Within DFT-r2SCAN, antimony oxychloride (space group P4/nmm) is found to have a calculated direct gap E_g^dir of 3.07 eV.

tetradymite-type Sb2Te2Se was studied in DFT-HSE06, where its calculated direct gap E_g^dir equals 0.35 eV. As measured, it has a band gap of 0.34 eV (296 K, optical transmission).

Within r2SCAN+rVV10, LaZrN2 (space group R-3m) is found to have a total magnetic moment per atom of 0.00 μ_B/atom.

Within DFT-r2SCAN, V3S8 (space group P-3m1) (remark: the magnetic order is undecided) is found to have a total magnetic moment per atom of 0.09 μ_B/atom.